orthorhombic GeSi2C2Sn [#44], (100) surface, 7.8 Å thick film by PET-OMat-S (machine-learned potential) → surface energy σ 1.50 J/m2
orthorhombic silica [#33], (010) surface, 14.1 Å thick film by HSE06@PBE → theoretical E_g 5.71 eV; vs measured: bulk SiO2 (quartz, P3121): band gap 9.0 eV (approximate)
galena (lead sulfide) [#225], (001) surface, 17.7 Å thick film by PW91 → E_vac − E_CBM 3.37 eV; vs measured: PbS (Fm-3m): electron affinity 4.6 eV (300 K)
GeP [C2/m], sheet, 1 layer by optB86b-vdW → IP 5.72 eV
monoclinic Sb4Se3Te3 [#12], (010) surface, 4.2 Å thick film by PBE+D3(BJ) (remark: doubtful: it includes the strain energy of another functional's geometry) → surface energy σ 0.42 J/m2
monoclinic InAl3PAs3 [#6] by PBEsol → volume 23.4 Å³/atom
rhombohedral InAlS3 [#155], substitutional mercury impurity at the aluminum site (Hg(Al)), 1/6 substitution by PBEsol → a 6.331 Å, c lattice constant 17.16 Å, average bond length at the dopant site (6 nearest neighbors) 2.862 Å, per-atom volume change ΔV/V_0 2.145 %
rhombohedral Ge4Se3S [#160] by LDA → orientationally averaged effective hole mass (harmonic average) 0.192 m_0
monoclinic Hf2ZrTiS8 [#10] by B3LYP (remark: doubtful: it includes the strain energy of another functional's geometry) → mixing energy relative to HfZrS4 and HfTiS4 in the P-3m1 structure 2.378 meV atom⁻¹
WMoSe4 [Cm], sheet, 1 layer by MACE-MPA-0+D3(BJ) (machine-learned potential) → cleavage energy E_cl 0.48 J/m2
hexagonal manganese diboride [#191], substitutional vanadium impurity at the manganese site, 1/8 substitution by PBEsol → density of states within about 0.4 eV of the Fermi energy 0.344 states/eV per atom, spin polarization near E_F -21.58 %, net magnetic moment of the simulation cell (spin only) 1.46 Bohr magnetons, max. atomic spin moment m_s 2.098 Bohr magnetons
Cr [Im-3m], (110) surface, 10.0 Å film by PBEsol (remark: doubtful) → density of states within about 0.2 eV of the Fermi energy 0.965 states/eV per atom
orthorhombic Mo2AsP [#31], (100) surface, 8.3 Å thick film by PBE → mean nearest-neighbour distance 2.421 Å, film thickness (nucleus to nucleus) 6.907 Å, shortest interatomic contact 2.326 Å
InGa2Sb3 [P3m1], (11-20) surface, 8.8 Å film by PBEsol → theoretical E_g 0.57 eV
NiCo2Ge2 [P3m1], (11-20) surface, 7.7 Å film by PW91 → work function 4.57 eV
2H-tantalum disulfide [#194], substitutional chlorine impurity at the sulfur site (Cl(S)), 6.25% Cl doping by PBE+D3(BJ) → a 3.300 Å, c lattice constant 11.84 Å, average bond length at the dopant site (3 nearest neighbors) 2.568 Å, per-atom volume change ΔV/V_0 0.729 %
In3P2As [I-4m2], (100) surface, 8.5 Å film by HSE06@PBE → E_vac − E_CBM 3.86 eV
tetragonal Pb2AlTaO6 [#123], substitutional chlorine impurity at the oxygen site (Cl(O)) (next to 1 Al and 1 Ta), 1/18 substitution by r2SCAN+rVV10 → theoretical widest band gap in the vicinity of the Fermi level 2.507 eV, theoretical HOMO-LUMO gap 0.000 eV
trigonal Cu2InAlSe4 [#164], (11-20) surface, 9.9 Å thick film by LDA (remark: doubtful: it includes the strain energy of another functional's geometry) → surface energy σ 0.34 J/m2
Sn9Pb3O16 [C222] by r²SCAN → average electron effective mass 0.31 m_0
hexagonal ScCd3 [#194] by r²SCAN → a 6.350 Å, c lattice constant 4.844 Å, density 7.503 g/cc, mean nearest-neighbour distance 3.036 Å, shortest interatomic contact 3.034 Å; vs measured: a = 6.33, c = 4.853 Å (diffraction)
WC-type molybdenum phosphide, (11-20) surface, 11.2 Å thick film by PBE (remark: doubtful: it includes the strain energy of another functional's geometry) → surface energy σ 2.45 J/m2
CdHgSSe [P3m1] by LDA → a 4.181 Å, c lattice constant 6.849 Å
tetragonal Sr5Ca3 [#139], substitutional zirconium impurity at the calcium site (Zr(Ca)) (next to 2 Ca and 10 Sr), 1/12 substitution by PBE → density of states within about 0.4 eV of the Fermi energy 1.384 states/eV per atom